DFT results

At the PBE0@PBE level, trigonal selenium in P3121 shows a calculated maximum gap around the Fermi energy of 2.196 eV and a calculated HOMO-LUMO energy gap ΔEHL of 2.196 eV. When it is measured, the band gap is 1.8 eV (grey (trigonal)).
At the r²SCAN+rVV10 level, BN in Fmm2 shows a calculated maximum gap around the Fermi energy of 3.859 eV and a calculated HOMO-LUMO energy gap ΔEHL of 3.859 eV. As measured, BN (phase not stated) has a band gap of 6.4 eV (300 K, indirect).
According to rVV10, neutral interstitial H (H_i) in trigonal GeBi2Sb2S7 in P3m1 (36-atom cell) has a calculated maximum gap around the Fermi energy of 0.317 eV and a calculated HOMO-LUMO energy gap ΔEHL of 0.000 eV.
According to PBE, orthorhombic ordered Si0.5Ge0.5 in Pmma has a calculated maximum gap around the Fermi energy of 0.266 eV and a calculated HOMO-LUMO energy gap ΔEHL of 0.266 eV. When Si0.5Ge0.5 (alloy, amorphous) is measured, the optical gap is 1.43 eV (film, hydrogenated a-Si,Ge:H, about 50 at.% Ge, magnetron sputtered, Tauc plot).
At the HSE06@PBE level, a neutral In-on-Ga antisite defect (In_Ga) in rhombohedral ordered In0.5Ga0.5AlO3 in R3 (40-atom cell) shows a calculated maximum gap around the Fermi energy of 4.914 eV and a calculated HOMO-LUMO energy gap ΔEHL of 4.914 eV.
According to AM05, Pb substituting for In in Sc2InAl2N5 in R3m (1 in 4) has a calculated maximum gap around the Fermi energy of 0.459 eV and a calculated HOMO-LUMO energy gap ΔEHL of 0.000 eV.
At the PBEsol level, C in Fd-3m shows a calculated maximum gap around the Fermi energy of 4.023 eV and a calculated HOMO-LUMO energy gap ΔEHL of 4.023 eV. Experiment gives it a band gap of 5.5 eV (diamond).
At the HSE06@PBE level, a neutral vacancy on the S sublattice (V_S) in a sheet of Mo2WS6 (36-atom cell) shows a calculated maximum gap around the Fermi energy of 1.787 eV and a calculated HOMO-LUMO energy gap ΔEHL of 1.787 eV.
According to r²SCAN, trigonal Na2BaS2 in P-3m1 has a calculated maximum gap around the Fermi energy of 3.590 eV and a calculated HOMO-LUMO energy gap ΔEHL of 3.590 eV.
At the GFN1-xTB (tight binding) level, a neutral vacancy on the S sublattice (V_S) (next to 3 Mo) in hexagonal ordered Mo0.5W0.5S2 in P-6m2 (under +1.6% of biaxial strain in the (0001) plane, 24-atom cell) shows a calculated maximum gap around the Fermi energy of 0.298 eV and a calculated HOMO-LUMO energy gap ΔEHL of 0.298 eV. As measured, undoped Mo0.5W0.5S2 (alloy, P63/mmc) has a band gap of 1.4 eV (photoluminescence at ambient conditions).
At the HSE06 level, hexagonal Al2InN3 in P63mc shows a calculated maximum gap around the Fermi energy of 2.462 eV and a calculated HOMO-LUMO energy gap ΔEHL of 2.462 eV.
According to r²SCAN, substitutional Cu on the Co site (Cu_Co) in cobalt aluminate spinel (1 in 8) (remark: doubtful: the moment doesn't fit the electron count, so bands are partly filled on this k-mesh) has a calculated maximum gap around the Fermi energy of 2.197 eV and a calculated HOMO-LUMO energy gap ΔEHL of 0.000 eV. In the lab, CoAl2O4 (Fd-3m) shows a band gap of 3.9 eV (powder, nanostructure, diffuse reflectance).